Calculated properties

## InAl₄P₄Sb [R3m, no. 160]
optB88-vdW results
electron effective mass: 0.37 m_e

## Nb6Mo4CoRu [I4/mmm]
DFT-PBEsol results
magnetic moment: 0.06 μB/atom

## iron monoboride [Cmcm, no. 63]
HSE12s results
magnetic moment: 1.52 μB/atom
expt.: FeB (Pnma): saturation moment per atom = 0.56 μB (extrapolated to 0 K)

## LuTi₂InC [P4/mmm, no. 123], on the lattice of ScTi2InC
DFT-PBEsol results
density of states within about 0.2 eV of the Fermi level: 0.632 states/eV per atom

## Cs₄TlCl₅ [I4, no. 79]
DFT-PBEsol results
calculated smallest direct gap: 4.195 eV

## Ta2BeCo3 [R-3m]
MACE-MPA-0 (machine-learned potential) results
volume: 12.2 Å³/atom

## KNa₂Sb [Fm-3m, no. 225]
PET-OMat-S (machine-learned potential) results
shear modulus (Hill average): 11.09 GPa
Young's modulus (Hill average): 27.57 GPa
elastic constant C11: 28.03 GPa
elastic constant C12: 12.80 GPa
elastic constant C44: 14.27 GPa
Poisson's ratio (Hill average): 0.243

## 3R-tungsten(IV) sulfide [R3m, no. 160]
PET-MAD-S 1.6+D3(BJ) (machine-learned potential) results
volume: 17.9 Å³/atom
expt.: volume = 17.74 Å³/atom (diffraction)

## Zn₄SSe₃ [P3m1, no. 156]
PET-OMat-S (machine-learned potential) results
lowest optical phonon at the zone centre (negative if imaginary): 43.56 cm⁻¹

## MnMoAl [P4/nmm]
DFT-PBEsol results
density of states within about 0.2 eV of the Fermi level: 0.843 states/eV per atom
shear modulus (Hill average): 95.59 GPa
Young's modulus (Hill average): 247.4 GPa
elastic constant C11: 316.5 GPa
elastic constant C12: 113.2 GPa
elastic constant C13: 168.2 GPa

## Ba2PdPtTe2 [Pc]
hybrid DFT (HSE06) results
calculated band gap: 0.66 eV

## Zr₆In₃C₂As [Cm, no. 8]
DFT (r2SCAN) results
volume: 19.8 Å³/atom

## SnSi₄Ge₂C [Cm, no. 8]
PET-OMAD-S (machine-learned potential) results
volume: 19.0 Å³/atom

## TaMo₂N [C2/m, no. 12]
MACE-MPA-0 (machine-learned potential) results
remark: without LO-TO splitting
highest zone-center phonon: 447 cm-1

## AgRhO₂ [P6₃/mmc, no. 194], on the lattice of AuRhO2
DFT-PBEsol results
calculated smallest direct gap: 0.769 eV

## La₂TiNbGe₂ [P-4m2, no. 115], on the lattice of Y2TiNbGe2
hybrid DFT (HSE06) results
density of states within about 0.2 eV of the Fermi level: 0.634 states/eV per atom

## scheelite-type scandium orthovanadate [I4₁/a, no. 88], +0.75% biaxial strain in the (001) plane
evGW0@r2SCAN results
calculated band gap: 4.55 eV
expt.: unstrained ScVO4 (I41/amd): optical gap = 3.49 eV (77 K, lowest band of the luminescence excitation spectrum)

## Pt₇Ag [Fm-3m, no. 225]
PET-OMat-S (machine-learned potential) results
volume: 15.7 Å³/atom

## Ga₅PAs₃Sb [R3m, no. 160]
r2SCAN+D3(BJ)-ATM results
formation energy: -0.38 eV/atom

## Mo2Co5NiAl4 [I4/mmm]
DFT (LDA) results
remark: doubtful: it includes the strain energy of another functional's geometry
formation energy: -0.47 eV/atom

## BaP [P-62m], on the lattice of CaP
DFT (LDA) results
density of states within about 0.4 eV of the Fermi level: 0.382 states/eV per atom

## Ba₂AlInO₅ [Fmm2, no. 42]
DFT (r2SCAN) results
mean electronic relative permittivity: 3.910
long-wavelength refractive index (mean over directions): 1.977

## Sn2PbSi [P-6m2], -1% uniaxial strain along [0001]
DFT (LDA) results
density of states within about 0.2 eV of the Fermi level: 0.191 states/eV per atom

## Zr₆NiGa₂ [P-62m, no. 189], at 6 GPa
WC results
density of states within about 0.2 eV of the Fermi level: 1.041 states/eV per atom